Calculated properties

Sc in R-3m by r2SCAN → largest sphere-integrated spin magnetic moment 0.50 Bohr magnetons
Ti6MnGa2 in P-62m by r2SCAN → largest sphere-integrated spin magnetic moment 2.14 Bohr magnetons
Ba4CrAs4 in #137 by r2SCAN+rVV10 → largest sphere-integrated spin magnetic moment 2.46 Bohr magnetons
TiNbVMo in #216 by r2SCAN → largest sphere-integrated spin magnetic moment 1.86 Bohr magnetons
KBiMnBr6 in #163 by r2SCAN+U+rVV10 → largest sphere-integrated spin magnetic moment 4.57 Bohr magnetons
Zr3Fe2Pd in #123 by r2SCAN → largest sphere-integrated spin magnetic moment 1.90 Bohr magnetons
AgVS2 in #194 by r2SCAN → largest sphere-integrated spin magnetic moment 0.84 Bohr magnetons
Ca2La7 in #162 by r2SCAN → largest sphere-integrated spin magnetic moment 0.59 Bohr magnetons
Zr2Co3 in #64 by r2SCAN → largest sphere-integrated spin magnetic moment 1.77 Bohr magnetons, energy of the lowest competing magnetic order relative to the lowest altermagnetic order -61 meV per magnetic atom
Ta3Mn8Zn in #156 by r2SCAN → largest sphere-integrated spin magnetic moment 2.73 Bohr magnetons
FeTaTe3 in P21/m by r2SCAN+rVV10 → largest sphere-integrated spin magnetic moment 2.78 Bohr magnetons
Ti2VSb in #40 by r2SCAN → largest sphere-integrated spin magnetic moment 1.47 Bohr magnetons, energy of the lowest competing magnetic order relative to the lowest altermagnetic order -64 meV per magnetic atom
Ru2CrAl in #123 by r2SCAN → largest sphere-integrated spin magnetic moment 1.86 Bohr magnetons
2H-VTe2 by r2SCAN+rVV10 → largest sphere-integrated spin magnetic moment 1.36 Bohr magnetons
LaY4Sc2 in #1 by r2SCAN → largest sphere-integrated spin magnetic moment 0.22 Bohr magnetons
Y2CuO4 in #64 by r2SCAN → largest sphere-integrated spin magnetic moment 0.50 Bohr magnetons, average spin splitting in the highest 1 eV of occupied states 0.008 eV, average spin splitting within 1 eV above the conduction band minimum 0.002 eV, energy of the lowest competing magnetic order relative to the lowest altermagnetic order 0.0 meV per magnetic atom
La2CuTi3O10 in #119 by r2SCAN+U → largest sphere-integrated spin magnetic moment 0.70 Bohr magnetons
BaMnSbF in #129 by r2SCAN+rVV10 → largest sphere-integrated spin magnetic moment 4.17 Bohr magnetons; vs measured: ordered moment = 3.66 μB (for Mn, at 4 K, by neutron diffraction, on a powder)
Sr3Ti2MoO9 in #12 by r2SCAN+U → largest sphere-integrated spin magnetic moment 1.00 Bohr magnetons
TaNbSe4 in P-6m2 by r2SCAN+rVV10 → largest sphere-integrated spin magnetic moment 0.51 Bohr magnetons
HfCoSn in #216 by r2SCAN → largest sphere-integrated spin magnetic moment 1.02 Bohr magnetons
Hf2Co2Ga in P4/mbm by r2SCAN → largest sphere-integrated spin magnetic moment 1.22 Bohr magnetons, average spin splitting in the highest 1 eV of occupied states 0.062 eV, average spin splitting within 1 eV above the conduction band minimum 0.075 eV, largest transport spin polarization 6 %, energy of the lowest competing magnetic order relative to the lowest altermagnetic order 4.4 meV per magnetic atom
Cr2TiS4 in #8 by r2SCAN → largest sphere-integrated spin magnetic moment 3.19 Bohr magnetons
MgInVS4 in Imma by r2SCAN → largest sphere-integrated spin magnetic moment 1.75 Bohr magnetons, energy of the lowest competing magnetic order relative to the lowest altermagnetic order -7.2 meV per magnetic atom